Task: estimate the DFT-LDA result for cubic SnI4 in No. 215.
Answer: bulk modulus K 10 GPa
As measured, SnI4 (Pa-3) has a bulk modulus of 7.9 GPa (298 K, isothermal).

Q: What does GFN1-xTB (tight binding) give for orthorhombic TaW2MoS8 in No. 25?
A: The bulk modulus K is 61 GPa.

Q: What does SevenNet-0 (machine-learned potential) give for rhombohedral LuLaPCl in No. 160?
A: The bulk modulus K is 59 GPa.

Task: estimate the Stillinger-Weber (force field) result for monoclinic HgCd7S6Se2 in No. 8.
Answer: bulk modulus K 60 GPa

Task: estimate the PBE+D3(BJ) result for hexagonal TiMoS4 in No. 187.
Answer: bulk modulus K 56 GPa

Q: What does PET-OMat-S (machine-learned potential) give for FeAlO3 in R32?
A: The bulk modulus K is 209 GPa.

Task: estimate the MACE-MPA-0 (machine-learned potential) result for rhombohedral MnAl2B6 in No. 166.
Answer: bulk modulus K 249 GPa

Task: estimate the PET-OMat-S (machine-learned potential) result for perovskite-type Mn4C in Pm-3m.
Answer: bulk modulus K 226 GPa

Q: What does PBE+D3(BJ) give for Ga4TeSeS2 in P3m1?
A: The bulk modulus K is 31 GPa.

Task: estimate the r2SCAN meta-GGA result for alpha-quartz GeO2.
Answer: bulk modulus K 41 GPa
Experimentally, it has a bulk modulus of 30.5 GPa (quartz).

Task: estimate the DFT (PBEsol) result for rhombohedral ScCdInO4 in No. 160.
Answer: bulk modulus K 146 GPa

Task: estimate the DFT (PBE) result for trigonal BeCdZnS3 in No. 156.
Answer: bulk modulus K 66 GPa

Q: What does DFT (PBEsol) give for cubic Al3S4 in No. 227?
A: The bulk modulus K is 89 GPa.

Q: What does DFT (PBEsol) give for zincblende MgSe?
A: The bulk modulus K is 48 GPa.
When MgSe (Fm-3m) is measured, the bulk modulus is 62.8 GPa (powder, energy-dispersive X-ray diffraction under pressure).

Task: estimate the SevenNet-l3i5 (machine-learned potential) result for trigonal TiV2MoN4 in No. 164 (ordering with P-3m1 symmetry, 9% of pairs unlike).
Answer: bulk modulus K 242 GPa

Q: What does SevenNet-l3i5 (machine-learned potential) give for cubic InC in No. 225?
A: The bulk modulus K is 125 GPa.